Simulation summary

α-N [Pa-3, no. 205], at a pressure of 2 GPa by r²SCAN+D3(BJ) (remark: without LO-TO splitting) → highest zone-center phonon frequency 2425 cm-1; vs experiment: N2 (Pa-3) at ambient pressure: highest zone-centre phonon = 2328 cm⁻¹ (Raman)